DFT results

crystal & space group & expt. & functional & remark & E$_f$ [eV/atom] \\
\hline
BrCl$_5$GeRbTl & #44 & - & PET-MAD-S 1.6 (machine-learned potential) & - & -1.35 \\
Li$_4$Ta$_5$W & #65 & - & PBEsol & - & 0.35 \\
Al$_2$Bi$_2$O$_7$Sr & #155 & - & MS-PBEl & - & -2.19 \\
In$_2$N$_4$SnZn & #6 & - & r²SCAN & - & -0.05 \\
B$_3$CTi$_2$Zr$_4$ & #5 & - & WC & - & -0.48 \\
orthorhombic tritantalum pentanitride & - & formation enthalpy = -849.8 kJ/mol (powder, high-temperature oxide melt drop solution calorimetry) & rev-vdW-DF2 & doubtful: it includes the strain energy of another functional's geometry & -1.18 \\
Ba$_3$Ga$_4$O$_9$ & #166 & - & rVV10 & doubtful: it includes the strain energy of another functional's geometry & -2.28 \\
CsCaI3 & Cmcm & - & PBEsol & - & -1.81 \\
RbTaO$_3$ (rubidium tantalate) & #148 & - & MACE-MPA-0 (machine-learned potential) & - & -2.77 \\
TaReS3Te & P3m1, No. 156 & - & HSE06+D3(BJ) & - & -0.75 \\
GeNNaO & #59 & - & HSE06 & - & -0.80 \\
AsCTiW & #187 & - & rVV10 & - & -0.39 \\
AlIn5P6 & P-31m & - & PET-OMat-S (machine-learned potential) & - & 0.03 \\
Ge$_3$HfO$_8$ & #10 & - & optB86b-vdW & doubtful: it includes the strain energy of another functional's geometry & -2.29 \\
AlNb$_2$Ru$_6$Ti$_3$ & #12 & - & r²SCAN & - & -0.70 \\
Cd$_3$HgSTe$_3$ & #156 & - & r2SCAN+D4+SOC & - & -0.49 \\
CdHg$_3$Se$_2$Te$_2$ & #160 & - & PBEsol+SOC & doubtful: it includes the strain energy of another functional's geometry & -0.24 \\
MoP & Cmcm & - & TM & - & -0.47 \\
Ir$_2$LaZr$_2$ & #139 & - & TM & - & -0.65 \\
NbPRu & #216 & - & OFR2 & - & -0.62 \\
O$_5$STi$_3$ & #157 & - & SevenNet-0+D3(BJ) (machine-learned potential) & - & -2.66 \\
ZrRuAg2 & P4/mmm & - & PET-OMat-S (machine-learned potential) & - & -0.11 \\
NiRhTaZn & #119 & - & r²SCAN & - & -0.43 \\
AgAuBaCa & #38 & - & vdW-DF2 & doubtful: it includes the strain energy of another functional's geometry & -0.68 \\
Al$_3$Ti$_2$W & #166 & - & HSE06 & - & -0.28 \\
NbMo2C2N & Amm2 & - & HSE06 & - & -0.48 \\
NiPd$_3$Pt$_4$Si$_4$ & #121 & - & HSE06 & - & -0.76 \\
ordered Ba$_{0.25}$Ca$_{0.75}$Se & #194 & - & rVV10 & doubtful: it includes the strain energy of another functional's geometry & -2.04 \\
CuGaPd$_2$ & #225 & - & PBEsol & - & -0.49 \\
Al$_2$Cu$_2$Ti & #139 & - & PBEsol & - & -0.16 \\
Ba$_2$Cr$_2$F$_2$OSe$_2$ & #139 & - & HSE06 & not the ground state & -2.45 \\
InSb$_2$ScTe$_6$ & #44 & - & SG4 & - & -0.29 \\